| formula | space group | case | method | remark | result | measured |
|---|---|---|---|---|---|---|
| zircon LuVO$_{4}$ | - | (1 1 0) surface plane, 5.0 Å thin film | r²SCAN | - | calculated bandgap 3.4 eV | bulk LuVO4 (I41/amd): band gap = 3.76 eV (optical absorption) |
| ordered As$_{2}$Se$_{0.5}$S$_{2.5}$ | Cm | - | PBE+D3(BJ) | - | maximum zone-centre phonon frequency ω$_{max}$ of the modelled cell 338.4 cm⁻¹; As$_{2}$Se$_{3}$–As$_{2}$S$_{3}$ mixing energy (C2/m endmembers as reference) -0.224 meV atom⁻¹ | - |
| FeNiB$_{2}$ | P2$_{1}$/m | (0 1 0) surface plane, 9.0 Å thin film | revPBE | doubtful: it includes the strain energy of another functional's geometry | surface energy σ 2.7 J/m^2 | - |
| nickeline (NiAs) | - | (10$\bar{1}$0) surface plane, 6.3 Å thin film | LDA | - | electronic density of states near the Fermi level (within about 0.2 eV) 0.886 states/eV per atom | - |
| TaWMoP$_{3}$ | Amm2 | neutral point defect V$_{\mathrm{P}}$ (next to 4 Ta and 2 W), supercell of 30 atoms | GGA-PBE | - | electronic density of states near the Fermi level (within about 0.4 eV) 0.466 states/eV per atom | - |
| Cs$_{2}$TeSeO$_{8}$ | I$\bar{4}$m2 | - | GGA-PBEsol | - | cell volume per atom 21 Å3/atom | - |
| sphalerite-type CdSe | - | (1 1 0) surface plane, 13.1 Å thin film | GGA-PBE | - | calculated minimum direct band gap 1.117 eV | bulk CdSe (zincblende, F-43m): band gap = 1.7 eV (300 K) |
| ordered GeS$_{0.5}$Se$_{0.5}$ | Pmc2$_{1}$ | isolated sheet, 1L nanosheet | LDA | - | E$_{vac}$ − E$_{CBM}$ 3.5 eV | - |
| Sb$_{2}$S$_{3}$ | - | isolated sheet, biaxial strain ε$_{∥}$ = -0.5% | PBE+D3 | - | E$_{vac}$ − E$_{VBM}$ 5.7 eV | - |
| ordered Sn$_{0.2}$Si$_{0.3}$Ge$_{0.5}$ | Cm | point defect P$_{\mathrm{Ge}}$ (site 2 of 5), 1/15 substitution | r²SCAN | - | calculated energy gap between occupied and unoccupied states 0.000 eV | - |
| HfVSi$_{4}$ | Amm2 | - | PET-OMat-S (machine-learned potential) | - | cell volume per atom 15 Å3/atom | - |
| MnZnSe$_{2}$ | P$\bar{3}$m1 | (10$\bar{1}$0) surface plane, 13.0 Å thin film | MACE-MPA-0 (machine-learned potential) | - | surface energy σ 0.3 J/m^2 | - |